## ScGe2SbS5, two-dimensional crystal
r²SCAN results
hole mass (harmonic mean over directions): 0.514 m_e

## CaSc2ZrO6 (space group P21/c)
HSE06 results
computed band gap: 4.87 eV

## Ti2CaS4 (space group #74)
LDA results
remark: doubtful: it includes the strain energy of another functional's geometry
formation energy: -1.54 eV/atom

## half-Heusler ScAuSn (space group F-43m)
PBE results
Poisson's ratio (Hill average): 0.291
longitudinal speed of sound in a polycrystal: 4.139 km/s
transverse speed of sound in a polycrystal: 2.249 km/s
elastic Debye temperature: 262.6 K

## ordered W0.5Mo0.5S2 (space group #187), pressure: 1.5 GPa
PBE+D3(BJ) results
computed band gap: 0.71 eV
measured: W0.5Mo0.5S2 (alloy, P63/mmc) at ambient pressure: band gap = 1.4 eV (photoluminescence at ambient conditions)

## BC2O (space group P2221)
PW91 results
volume: 7.2 Å³/atom

## TiPbBa2O6 (space group #25), ε_[100] = -1.2%, uniaxial
PET-OMAD-S (machine-learned potential) results
volume: 14.3 Å³/atom

## TiBiLaScO6 (space group #146)
CHGNet 0.3.0 (machine-learned potential) results
volume: 13.5 Å³/atom